[r²SCAN] SnGePb4 [P-3m1], at 2 GPa: length of lattice vector a = 4.588 Å, cell parameter along the c axis = 23.34 Å, density = 7.964 g/cm³, avg. NN distance rNN = 2.814 Å, minimum first-shell distance around Pb = 2.714 Å, longest Pb bond length in the first coordination shell = 2.924 Å
[r²SCAN] orthorhombic NiAl₃ [Pmmm, orthorhombic], under biaxial strain of -1.6% in the (001) plane: length of lattice vector a = 2.739 Å, unit cell dimension b = 3.569 Å, cell parameter along the c axis = 5.578 Å, density = 4.253 g/cm³, avg. NN distance rNN = 2.613 Å, minimum first-shell distance around Ni = 2.592 Å; vs observed: unstrained NiAl3 (Pnma): density 3.957 g/cm³ (X-ray)
[r²SCAN] orthorhombic SrCuO₂, -1.2% uniaxial deformation along [001]: length of lattice vector a = 3.605 Å, unit cell dimension b = 16.27 Å, cell parameter along the c axis = 3.883 Å, density = 5.342 g/cm³, avg. NN distance rNN = 2.050 Å, minimum first-shell distance around Cu = 1.901 Å; vs observed: SrCuO2 (Cmcm): a = 3.57, b = 16.32, c = 3.91 Å (300 K, on the paper's own axes); unstrained SrCuO2 (Cmcm): density 5.32 g/cm³ (single crystal, X-ray density)
[r²SCAN] C49 ZrSi₂, P = 20 GPa: length of lattice vector a = 3.569 Å, unit cell dimension b = 13.98 Å, cell parameter along the c axis = 3.561 Å, density = 5.509 g/cm³, avg. NN distance rNN = 2.494 Å, minimum first-shell distance around Zr = 2.612 Å; vs observed: ZrSi2 (Cmcm): a = 3.72, b = 14.76, c = 3.67 Å (diffraction, on the paper's own axes); ZrSi2 (Cmcm) at ambient pressure: density 4.83 g/cm³